| compound | symmetry | case | lab value | functional | result |
|---|---|---|---|---|---|
| K2 Mg1 P2 S6 | No. 14 | - | - | r²SCAN | optical dielectric constant calculated with r2SCAN 3.77 |
| 9R-Si | R-3m | - | - | r²SCAN | E_f 0.01 eV/atom |
| As4 Cr2 V2 W1 | No. 12 | - | - | GGA-PBEsol | calculated electronic band gap 0.00 eV |
| Mn11GaGe11O33(BO3) | P1 | - | - | r²SCANh | density ρ 4.97 g/cm^3; formation energy ΔEcp relative to the most competing phases 24 meV per atom |
| Mo1 N1 Nb3 O27 Y12(01-1) slab | No. 1 | - | - | r²SCAN | surface formation energy 0.91 J m-2 |
| W2NiRu | Pmmn | - | - | r²SCAN | bulk modulus B0 304 GPa |
| HfPt3 | R-3m | - | HfPt3 (P63/mmc): volume = 15.83 Å³/atom (diffraction) | r²SCAN | average volume per atom 16.0 A^3/atom |
| Al8 Cu9 Rh1 | No. 13 | - | - | r²SCAN | density ρ 6.40 g/cm^3; formation energy ΔEcp relative to the most competing phases 24 meV per atom; atomisation energy per atom 4.17 eV/atom; density of states at the Fermi level 0.22 per eV per atom |
| Hf1 O2 | No. 61 | - | volume = 11.04 Å³/atom (diffraction) | r²SCAN | average volume per atom 11.6 A^3/atom |
| Ca1 S5 Si2 | No. 64 | - | - | r²SCAN | average volume per atom 24.9 A^3/atom |
| ordered Mg0.8Zn0.2O | No. 87 | - | - | HSE | calculated electronic band gap 5.25 eV |
| C3 Cr1 Hf3 | No. 8 | - | - | r²SCAN | bulk modulus B0 178 GPa |
| Bi3 Na3 S2 Se4 | No. 164 | - | - | r²SCAN+rVV10 | calculated electronic band gap 1.14 eV |
| Bi1 Mg5 Pd5 Rh1 | No. 51 | - | - | r²SCAN | density ρ 8.14 g/cm^3; atomisation energy per atom 3.64 eV/atom; density of states at the Fermi level 0.332 per eV per atom |
| ScZrC | Pmmn | - | - | r²SCAN | density ρ 4.71 g/cm^3; atomisation energy per atom 6.44 eV/atom; density of states at the Fermi level 0.648 per eV per atom |
| Al3 Mg2 Ru4(001) slab | No. 139 | - | - | RPBE | ΔE_N (RPBE) 0.22 eV |
| BiIn2Te4 | I4/m | - | - | HSE | calculated electronic band gap 0.95 eV |
| RbHf7Zr2N10 | R-3m | - | - | r²SCAN | average volume per atom 12.5 A^3/atom |
| CsY4Bi3Te2 | R-3m | - | - | r²SCAN+rVV10 | total magnetic moment per atom 0.00 μB per atom |
| Au3 Sc1 | No. 139 | - | - | r²SCAN | total magnetic moment per atom 0.00 μB per atom |
| ordered ReSe1.5S0.5 | No. 2 | - | - | the study of doping limits (r²SCAN+rVV10, against HSE06's band edges) | p-type doping limit above the VBM -1.10 eV; n-type pinning energy below the CBM -0.14 eV |
| Be1 Cd2 Mg1 S4(110) slab | No. 20 | - | - | r²SCAN | valence band maximum below the vacuum level 6.64 eV |
| MgNi4In | F-43m | - | - | r²SCAN | density ρ 7.89 g/cm^3; formation energy ΔEcp relative to the most competing phases 25 meV per atom; atomisation energy per atom 3.92 eV/atom; density of states at the Fermi level 0.89 per eV per atom |
| Lu1 Ni1 | No. 62 | - | - | r²SCAN | r.m.s. velocity on the Fermi surface 4.55 10⁵ m/s; ħω_p,a 4.36 eV; Drude plasma frequency for E ∥ b 4.65 eV; Drude plasma frequency for E ∥ c 3.05 eV |
| Pd1 Ta11 | No. 65 | - | - | r²SCAN | density ρ 16.09 g/cm^3; atomisation energy per atom 7.70 eV/atom; density of states at the Fermi level 0.807 per eV per atom |
| Ba1 Be1 Te2 | No. 122 | - | - | HSE | calculated electronic band gap 1.56 eV |
| La2 O2 Tl1 | No. 139 | - | - | r²SCAN | shear elastic modulus 31 GPa; Young's modulus 78 GPa |
| Sr2Bi2O2Se3 | C2/m | - | - | r²SCAN | shear elastic modulus 22 GPa; Young's modulus 55 GPa |
| As1 Ga3 S3 | No. 36 | - | - | the study of doping limits (r²SCAN+rVV10, against HSE06's band edges) | p-type doping limit above the VBM 0.75 eV; n-type pinning energy below the CBM 0.34 eV; lower of the two doping limits, each measured into the gap from its band edge 0.34 eV |
| Sb4Te7 | R-3m | - | - | r²SCAN+D4 | average volume per atom 32.6 A^3/atom |
| ordered K2Hg0.5Cd0.5Te | No. 166 | neutral tellurium vacancy (VTe) | - | r²SCAN+rVV10 | change in net spin moment caused by a single vacancy 0.00 μB |
| InClF2 | Cmcm | - | - | r²SCAN+rVV10 | E_f -2.29 eV/atom |